* rhombohedral Rb2CaSe2O8 [R-3m]: HSE06 elastic modulus C33 69.27 GPa, elastic modulus C44 17.84 GPa, Hill-averaged Poisson ratio 0.294, longitudinal wave velocity of the polycrystalline aggregate 4.028 km s⁻¹, aggregate shear-wave velocity VS 2.176 km s⁻¹, Debye temperature from elastic wave velocities 287.1 K
* Ca5PdAg4 [P4/mmm]: MS-B86bl (remark: doubtful: it includes the strain energy of another functional's geometry) ΔHf -0.34 eV atom⁻¹
* monoclinic PdGa2F8 [C2/m]: rev-vdW-DF2 (remark: doubtful: a missing or small moment may come from starting with too little spin, or none) calculated band gap 0.38 eV
* tetragonal NiAgGa4 [P4/mmm]: PBEsol+DMFT largest lasting magnetic moment of any d shell in the paramagnetic regime 0.034 μ_B, maximum instantaneous local moment of a d shell 0.970 μ_B, mass enhancement m*/m 1.048
* D024 TiPt3, biaxially strained by +1% in the (0001) plane: PET-OMAD-S (machine-learned potential) energy difference ΔE with respect to the unstrained lattice 3.990 meV per atom, mean biaxial stress (tension positive) 4.215 GPa
* triclinic C8H28F6N2O4V2 [P-1], 0.5 GPa: r2SCAN+rVV10 calculated band gap 2.07 eV
* rhombohedral V2Ru3Ir3 [R-3m]: HSE12s volume per atom 13.3 Å^3/atom
* hexagonal Ru9Al [P-6m2], (11-20) plane strained biaxially by -1.5%, remaining dimensions unchanged: r2SCAN near-Fermi-level density of states (DOS, window half-width ≈ 0.2 eV) 0.731 states/eV per atom, energy difference ΔE with respect to the unstrained lattice 15.43 meV per atom, mean biaxial stress (tension positive) -12.28 GPa
* tetragonal RhPtCuAl6 [P4mm]: HSE12s calculated band gap 0.00 eV
* Pd4Ag3Al [I4/mmm]: N12 volume per atom 15.5 Å^3/atom
* tetragonal S [I4/mmm], 2 GPa: optPBE-vdW volume per atom 21.8 Å^3/atom; vs experiment: S (Fddd) at ambient pressure: volume 25.52 Å³/atom (diffraction)
* monoclinic CoPdNi4 [C2/m], -1.5% axial strain in the [100] direction: PBEsol distance from palladium to the furthest atom in its first coordination sphere 2.547 Å, mean transverse strain ε_trans 0.571 %
* monoclinic NaAuTe2 [C2/m], biaxially strained by +1% in the (001) plane: HSE06 near-Fermi-level density of states (DOS, window half-width ≈ 0.2 eV) 0.142 states/eV per atom
* monoclinic CsCr5Te8 [C2/m], 0.5 GPa: PBEsol near-Fermi-level density of states (DOS, window half-width ≈ 0.4 eV) 0.344 states/eV per atom, degree of spin polarisation around EF 54.77 %, highest spin magnetic moment among all atomic sites 3.054 μ_B
* CsCl-type CoSi [Pm-3m], +1% [111] uniaxial strain, lateral dimensions fixed: PET-OMat-S (machine-learned potential) energy difference ΔE with respect to the unstrained lattice 0.960 meV per atom, axial stress under uniaxial loading (tensile positive) 2.842 GPa
* trigonal PbBiPO6 [P312], constrained to the BaBiPO6 lattice: r2SCAN bulk modulus B 81 GPa
* orthorhombic RbAsS3 [Immm]: PBEsol volume per atom 28.0 Å^3/atom
* orthorhombic TiAlO3 [Pnma]: PBEsol ΔHf -2.93 eV atom⁻¹
* monoclinic C18H10Cl2N2O4 [P2_1/c], 2 GPa: rVV10 volume per atom 9.2 Å^3/atom; vs experiment: C18H10Cl2N2O4 (P21/c) at ambient pressure: volume 10.73 Å³/atom (305 K, diffraction)
* orthorhombic W3Mo2 [Fmmm], -0.75% axial strain in the [001] direction: LDA near-Fermi-level density of states (DOS, window half-width ≈ 0.2 eV) 0.531 states/eV per atom, axial stress under uniaxial loading (tensile positive) -2.876 GPa
* triclinic C3S8 [P-1], 3 GPa: rVV10 (remark: without LO-TO splitting) highest Γ-point phonon frequency 1405 cm^-1
* cubic Ca3CoO [Pm-3m]: HSE06 (remark: doubtful) total magnetic moment per atom 0.29 μB per atom
* Ta2GaC MAX phase [P6_3/mmc], (0001) plane strained biaxially by +2%, remaining dimensions unchanged: LDA near-Fermi-level density of states (DOS, window half-width ≈ 0.2 eV) 0.429 states/eV per atom
* monoclinic C5H13Cl3N2Cd [P2_1], constrained to the C5H13Cl3N2Zn lattice: DD-r2SCANH calculated band gap 7.81 eV